GaB5N4Sb2 (space group Amm2) by LDA -> E_form 0.1 eV atom⁻¹
CuZnS2 (space group C2/m) by PW91 -> E_form -0.3 eV atom⁻¹
HfSi3O8 (space group P-4m2), at 12 GPa by PET-OMat-S (machine-learned potential) -> cell volume per atom 10 Å³/atom
SiC (space group F-43m), on the lattice of GeC by LDA -> B_0 135 GPa; vs measured: unstrained SiC (3C, F-43m): bulk modulus 227 GPa (Raman)
CuAu-I-type MnNi, at 12 GPa by PBEsol -> calculated electronic band gap 0.0 eV; vs measured: MnNi (L1_0, P4/mmm) at ambient pressure: band gap 0 eV (a metal, no gap)
Sc2InGaN4 (space group P2/m) by PBEsol -> E_form -1.0 eV atom⁻¹
cubic SrTiO3 (space group Pm-3m), +0.75% biaxial strain in the (111) plane by PBEsol -> lattice constant a 3.909 Å, ρ_calc 5.100 g/cm³, average nearest-neighbor distance 2.114 Å, distance from strontium to the closest atom in its first coordination shell 2.753 Å, first-shell Sr bond distance (max.) 2.775 Å, out-of-plane strain ε_⊥ for the (111) orientation -0.474 %; vs measured: unstrained SrTiO3 (Pm-3m): a = 3.905 Å; unstrained SrTiO3 (perovskite, Pm-3m): density 5.12 g/cm³ (from unit-cell volume)
NiCd2Al (space group Pm) by MACE-MPA-0 (machine-learned potential) -> E_form -0.1 eV atom⁻¹
rock-salt ZrS (space group Fm-3m) by PBE -> cell volume per atom 18 Å³/atom; vs measured: ZrS (P4/nmm): volume 19.88 Å³/atom (diffraction)
Hf3V2Te10 (space group P-3m1) by PBE+D3(BJ) -> lattice constant a 3.779 Å, unit-cell parameter c 32.02 Å, ρ_calc 8.024 g/cm³, average nearest-neighbor distance 2.798 Å
BaCdBiF (space group P4/nmm), +2% uniaxial deformation along [001], cell otherwise fixed by r²SCAN -> lowest Γ-point phonon frequency excluding acoustic modes (imaginary reported as negative) 35.27 cm-1
half-Heusler ZrPtGe, in the unit cell of TiPtGe by HSEsol -> calculated E_g (direct) 2.556 eV
wurtzite LiBr, -4.5% uniaxial deformation along [1-100], cell otherwise fixed by PBEsol -> static dielectric constant κ 5; vs measured: unstrained LiBr (Fm-3m): static permittivity 13.2 (table mostly at 300 K)
PbAs2S4 (space group Pnma), at 2 GPa by HSE06@PBE -> calculated electronic band gap 1.2 eV
chalcopyrite AgAlS2 (space group I-42d) by r²SCAN -> cell volume per atom 21 Å³/atom; vs measured: volume 20.80 Å³/atom (diffraction)
CaBi2Pb (space group P4/mmm), +1% uniaxial strain along [100] by WC -> electronic DOS in a window of about ±0.2 eV centered on the Fermi energy 0.582 states/eV per atom, mean Fermi velocity ⟨v_F⟩ 6.809 10⁵ m/s
GeTiO4 (space group Cmmm), in the unit cell of GeSiO4 by r2SCAN0 -> calculated electronic band gap 4.3 eV
hexagonal Ni2In by SevenNet-0 (machine-learned potential) -> cell volume per atom 14 Å³/atom; vs measured: volume 13.56 Å³/atom (diffraction)
rock-salt HfC by SevenNet-0 (machine-learned potential) -> E_form -1.0 eV atom⁻¹; vs measured: formation enthalpy -230.3 kJ/mol (B1, 298 K)
Na2TeO (space group P31m) by MACE-MPA-0 (machine-learned potential) (remark: without LO-TO splitting) -> highest optical phonon frequency at Γ 469 cm-1
NaZrS2 (space group R3m) by LDA -> elastic stiffness c13 40.83 GPa, elastic stiffness c33 123.1 GPa, elastic stiffness c44 30.55 GPa, ν_H 0.276, longitudinal acoustic velocity (polycrystalline average) 5.614 km s⁻¹, shear sound speed (polycrystalline) 3.124 km s⁻¹
Ta3SbO10 (space group Amm2) by PBEsol0 -> calculated electronic band gap 5.2 eV
PNbS4 (space group I-4), under biaxial strain of +1% in the (001) plane by PBE -> strain energy per atom 0.190 meV atom⁻¹, average in-plane stress (σ_xx + σ_yy)/2 (tensile > 0) 0.121 GPa
MoS2, freestanding sheet, under an in-plane biaxial strain of +2.4% by LDA -> lowest Γ-point phonon frequency excluding acoustic modes (imaginary reported as negative) 282.9 cm-1
VNbSiN (space group R3m), at 3 GPa by PET-OMat-S (machine-learned potential) -> cell volume per atom 13 Å³/atom
hcp Sn (space group P6_3/mmc), starting from hexagonal close packing by WC -> cell volume per atom 26 Å³/atom; vs measured: Sn (I41/amd): volume 27.05 Å³/atom (diffraction)
Ge5Sn (space group P3m1) by PBEsol -> electronic DOS in a window of about ±0.2 eV centered on the Fermi energy 0.054 states/eV per atom
Sn2PtS6 (space group P-3m1) by RPBE (remark: doubtful) -> hole effective mass (harmonic mean over directions) 1.644 m₀
Rh4PbAs (space group R-3m) by r2SCAN+rVV10 (remark: doubtful: it includes the strain energy of another functional's geometry) -> E_form -0.1 eV atom⁻¹
TiNbGe2 (space group Cmmm), under biaxial strain of -1% in the (001) plane by r²SCAN -> lattice constant a 3.611 Å, unit-cell parameter b 4.697 Å, unit-cell parameter c 7.655 Å, ρ_calc 7.316 g/cm³, average nearest-neighbor distance 2.612 Å, distance from germanium to the closest atom in its first coordination shell 2.594 Å
GeSiO4 (space group C2) by PET-OMat-S (machine-learned potential) -> cell volume per atom 16 Å³/atom
ZrTi3O8 (space group C222), +1.2% shear strain between [100] and [010] by HSE06 (remark: doubtful: the cells may differ in a second way, such as a distortion that only some of them made, so their differences needn't come from the stated change) -> calculated electronic band gap 3.8 eV